First-principles data

InGaS2 (space group P-3m1), sheet, 1 layer; r2SCAN+D3(BJ) (remark: doubtful); ionization energy: 6.83 eV
AlBN2 (space group P3m1, trigonal), (11-20) surface, slab thickness = 5.7 Å; r²SCAN; ionization energy: 5.27 eV
tetragonal HfO2, (100) surface, slab thickness = 7.1 Å; PBEsol; ionization energy: 5.77 eV
TiSiO4 (space group Cmmm, orthorhombic), (100) surface, slab thickness = 9.4 Å; r²SCAN; ionization energy: 7.79 eV
ordered W0.5Mo0.5S2 (space group Pm, monoclinic), freestanding sheet, 3-layer; PBE+D3(BJ) (remark: doubtful); ionization energy: 5.27 eV
α-quartz GeO2 (space group P3121, trigonal), (0001) surface, slab thickness = 9.5 Å; PBEsol; ionization energy: 8.25 eV
KNaTe (space group Pnma, orthorhombic), (001) surface, slab thickness = 18.5 Å; rev-vdW-DF2; ionization energy: 3.71 eV
alpha-Bi2O3 (space group P21/c), (010) surface, 4.0 Å film; PBEsol; ionization energy: 5.33 eV
Bi2O2Se (space group I4/mmm), (101) surface, 7.5 Å film; r²SCAN; ionization energy: 4.95 eV; vs experiment: Bi2O2Se (I4/mmm): ionisation energy = 5.1 eV (n-type, valence band level)
3R-WS2, freestanding sheet, 2-layer; HSE06@PBE (remark: doubtful); ionization energy: 5.42 eV; vs experiment: WS2 (R3m): ionisation energy = 5.74 eV (film, 1 layer)
B2NP (space group R3m, rhombohedral), (11-20) surface, slab thickness = 7.2 Å; PBE; ionization energy: 4.83 eV
CdHgSeTe (space group P3m1), (11-20) surface, 6.8 Å film; r²SCAN; ionization energy: 5.67 eV
TiS2 (space group I-42d, tetragonal), (110) surface, slab thickness = 5.7 Å; HSE03; ionization energy: 6.86 eV
BN (space group P-6m2, hexagonal), freestanding sheet, 3-layer; MS2; ionization energy: 5.85 eV
rhombohedral perovskite LaAlO3, (11-20) surface, slab thickness = 5.4 Å; PBEsol; ionization energy: 5.87 eV
ScNbSi2 (space group Pmn21), (100) surface, 3.7 Å film; rVV10; ionization energy: 4.24 eV
SbBN2 (space group R3m), (11-20) surface, 4.3 Å film; PBE+D3 (remark: doubtful: the cells may differ in a second way, such as a distortion that only some of them made, so their differences needn't come from the stated change); ionization energy: 3.89 eV
In3TeSeS (space group Cm), sheet, 3 layers; LDA (remark: doubtful); ionization energy: 5.43 eV
CdS (space group P63/mmc, hexagonal), (11-20) surface, slab thickness = 3.8 Å; HSEsol; ionization energy: 7.05 eV; vs experiment: CdS (P63mc): ionisation energy = 7.21 eV
Cs2SnI6 (space group Fm-3m, cubic), (111) surface, slab thickness = 13.9 Å; AM05; ionization energy: 5.43 eV; vs experiment: Cs2SnI6 (Fm-3m): ionisation energy = 5.94 eV (powder, 300 K, UPS)
ZnGeN2 (space group R3m, rhombohedral), (11-20) surface, slab thickness = 6.4 Å; HSE06; ionization energy: 6.36 eV
CdSiAs2, (11-20) film, about 8 Å thick (on the ordered crystal's own axes), with P for the outermost As; PBE+D3(BJ); ionization energy: 4.99 eV
GeS, freestanding sheet; PBEsol; ionization energy: 4.54 eV
MgZnO2 (space group P4/mmm), (110) surface, 6.4 Å film; LDA; ionization energy: 4.68 eV